Simulation summary

cubic IrCoGe2 in Fm-3m, no. 225, (110) slab, d_slab = 6.3 Å
functional: r²SCAN
vacuum work function: 4.72 eV

D019 yttrium trialuminide, Si(Al), 1-in-18 replacement
functional: PBEsol
substitution energy: -0.25 eV

monoclinic Sn2PtS4Se2 in Cm, no. 8
functional: rVV10
remark: doubtful: it relaxed to a cell whose proportions differ from the given one's by over 8%; without LO-TO splitting
highest-frequency Γ mode without LO–TO splitting: 306 1/cm

SrMoO4 in P21/c, Ta substituting for Mo, 1 in 4
functional: r²SCAN
substitution energy: 0.31 eV

cubic TaZn7 in Fm-3m, no. 225
functional: HSE06
DOS near EF (about ±0.4 eV): 0.253 states/eV per atom

orthorhombic CsCdZn3As3 in Pmm2, no. 25, neutral Vac(Zn) (site 3 of 3), 32-atom host supercell, chemical potentials taken from the elemental phases
functional: r²SCAN+rVV10
formation enthalpy: 1.31 eV

6R-TaSe2 in R3m, Zr substituting for Ta (site 1 of 2), 1 in 8
functional: r²SCAN+rVV10
unit cell dimension a: 3.501 Å
c: 37.96 Å
average nearest-neighbor distance at the 6-coordinate dopant site: 2.650 Å
ΔV_atom/V_atom: 1.733 %

orthorhombic La2AlSi in Pmc21, no. 26, (010) slab, d_slab = 18.2 Å
functional: HSE06
calculated VBM–CBM gap: 0.00 eV

monoclinic Y2PdGe in P21/m, no. 11, (110) slab, d_slab = 10.0 Å
functional: HSE06
vacuum work function: 4.20 eV

FeCo3 in I4/mmm, (100) surface, 3.5 Å film
functional: PET-OMat-S (machine-learned potential)
E_surf: 2.57 J/m²

orthorhombic Hf2NiSi3 in Fmmm, no. 69
functional: PBEsol
DOS near EF (about ±0.4 eV): 0.263 states/eV per atom

triclinic In3Ga4PAs6 in P1, no. 1, neutral Ga(In) (next to 3 As and 1 P), 28 atoms per supercell
functional: r²SCAN
average outward movement of the atoms coordinating the defect site: -0.138 Å
largest host-atom relaxation distance: 0.147 Å

orthorhombic thallium(III) fluoride (TlF3) in Pnma, no. 62
functional: HSE06
atomic volume: 12.9 Å3/atom
expt.: volume 12.25 Å³/atom (diffraction)

Rb2CdZn2S4 in C2/m
functional: HSE06
minimum nearest-neighbour distance: 2.311 Å

monoclinic Ga2GeO5 in C2/c, no. 15
functional: PBEsol
calculated VBM–CBM gap: 2.59 eV

monoclinic Pd8Zn2Sb in C2/m, no. 12
functional: PBEsol
remark: without LO-TO splitting
highest-frequency Γ mode without LO–TO splitting: 225 1/cm